r2SCAN+rVV10 predicts that CuAuO(SeO3) in P-1 has a largest atomic moment of 0.64 μB, a magnetisation of 0.00 T and a lead of parallel spins over the best other order of -4 meV per magnetic atom. r2SCAN+U predicts that FeO in C2/c has a largest atomic moment of 3.35 μB, a magnetisation of 0.00 T and a lead of parallel spins over the best other order of -60 meV per magnetic atom. Experiment gives FeO (Fm-3m) an ordered moment of 4.03 μB (for Fe, for the composition Fe₀.₉₉O, at 8 K, by neutron diffraction, on a powder). r2SCAN+U predicts that In2CrO3 in P6_3/mcm has a largest atomic moment of 2.49 μB, a magnetisation of 0.28 T, a size of the spin polarisation at Fermi level of 59 % and a lead of parallel spins over the best other order of 31 meV per magnetic atom. r²SCAN predicts that CaMn4Al8 in I4/mmm has a largest atomic moment of 3.09 μB, a magnetisation of 0.00 T, a size of the spin polarisation at Fermi level of 0.00 % and a lead of parallel spins over the best other order of -18 meV per magnetic atom. r²SCAN gives Ca2NiH6 in I4/mmm a largest atomic moment of 0.53 μB, a magnetisation of 0.00 T, a size of the spin polarisation at Fermi level of 0.00 % and a lead of parallel spins over the best other order of -23 meV per magnetic atom. r2SCAN+rVV10 predicts that Fe2SiO3Se in Cmcm has a largest atomic moment of 3.20 μB, a magnetisation of 0.00 T and a lead of parallel spins over the best other order of -86 meV per magnetic atom. r2SCAN+U+rVV10 gives CoWO3(SeO4) in P-1 a largest atomic moment of 2.50 μB, a magnetisation of 0.00 T and a lead of parallel spins over the best other order of -2 meV per magnetic atom. r²SCAN predicts that IrMoO6 in P21/c has a largest atomic moment of 0.56 μB, a magnetisation of 0.00 T, a size of the spin polarisation at Fermi level of 0.00 % and a lead of parallel spins over the best other order of -61 meV per magnetic atom.